* fluorite uranous oxide: revPBE+D3 net magnetization 0.67 Bohr magnetons per atom
* thulium nickel borocarbide (TmNi2B2C) in I4/mmm: PBE (remark: 4f moments left out) net magnetization 0.00 Bohr magnetons per atom
* alpha-Fe2O3 in R-3c: rev-vdW-DF2 (remark: in its own antiferromagnetic order) net magnetization 0.00 Bohr magnetons per atom; vs observed: saturation moment per atom 0.002 μB (α (hematite), in a saturating field, along perpendicular to [111], weak ferromagnetic moment of canted antiferromagnet)
* NiSO4·H2O in C2/c: PBE+U (remark: in its own antiferromagnetic order) net magnetization 0.00 Bohr magnetons per atom
* nickel(II) niobate (NiNb2O6) in Pbcn: PBEsol (remark: in its own antiferromagnetic order) net magnetization 0.00 Bohr magnetons per atom
* V2CuS4 in Fd-3m: vdW-DF2 net magnetization 0.43 Bohr magnetons per atom
* L21 AlVMn2: vdW-DF2 net magnetization 0.50 Bohr magnetons per atom; vs observed: saturation moment per atom 0.455 μB (L2_1)
* B19 PdTi in Pmma: PBEsol net magnetization 0.00 Bohr magnetons per atom
* mullite-type Mn2BiO5: PBE+U net magnetization 0.88 Bohr magnetons per atom
* C15 TaCo2 in Fd-3m: HSE06+D3 (remark: in its own antiferromagnetic order) net magnetization 0.00 Bohr magnetons per atom
* hexagonal GaPtMn: r2SCAN+D4 net magnetization 1.35 Bohr magnetons per atom; vs observed: saturation moment per atom 0.8767 μB (Ni2In type, powder, 4 K, VSM magnetometry)
* C14 ScFe2 in P63/mmc: r2SCAN+rVV10 net magnetization 1.13 Bohr magnetons per atom; vs observed: net moment 0.773 μB/atom (at 4 K, from magnetisation isotherms, on a powder)
* dolerophanite (copper(II) oxysulfate): r2SCAN+D3 (remark: in its own antiferromagnetic order) net magnetization 0.00 Bohr magnetons per atom; vs observed: CuS0.5O2.5 (alloy, C2/m): saturation moment per atom 0.0575 μB (along b, 1.5 K, neutron diffraction)
* LiMnPO4 in Pnma: PBE (remark: in its own antiferromagnetic order) net magnetization 0.00 Bohr magnetons per atom
* β-iron(II) sulphate: PBEsol (remark: in its own antiferromagnetic order) net magnetization 0.00 Bohr magnetons per atom
* A15 V3Ga in Pm-3n: vdW-DF3-opt2 net magnetization 0.00 Bohr magnetons per atom
* C14 TiCr2 in P63/mmc: revTPSS net magnetization 0.00 Bohr magnetons per atom
* europium hexaboride (EuB6) in Pm-3m: vdW-DF2 net magnetization 0.98 Bohr magnetons per atom; vs observed: saturation moment per atom 1 μB (cubic hexaboride)
* heazlewoodite (trinickel disulphide): revPBE net magnetization 0.00 Bohr magnetons per atom
* copper iron disulfide (CuFeS2) in I-42d: revPBE+D3 (remark: D3 may have made this false; in its own antiferromagnetic order) net magnetization 0.00 Bohr magnetons per atom
* olivine dicobalt silicate: BLYP (remark: in its own antiferromagnetic order) net magnetization 0.00 Bohr magnetons per atom
* hauerite (manganese disulphide): PBE+D3 net magnetization 0.33 Bohr magnetons per atom
* T′-neodymium copper oxide in I4/mmm: r2SCAN (remark: in its own antiferromagnetic order; 4f moments left out) net magnetization 0.00 Bohr magnetons per atom
* B2 IrLu: r2SCAN+D4 net magnetization 0.00 Bohr magnetons per atom